Benchmark for fülöppite Pb3Sb8S15

Density
- experiment: 5.23 g/cm³ (fuloppite, given as specific gravity)
- calculated, r2SCAN+rVV10: 5.11 g/cm³

Volume
- experiment: 25.57 Å³/atom (diffraction)
- calculated, r2SCAN+rVV10: 25.94 Å³/atom

Band gap
- experiment: 1.6 eV (fülöppite)
- experiment: 1.63 eV (powder, diffuse reflectance absorption edge)
- calculated, r2SCAN+rVV10: 1.76 eV
- calculated, HSE06: 2.19 eV
- calculated, DD-RSH-CAM with r2SCAN's spin-orbit coupling: 2.20 eV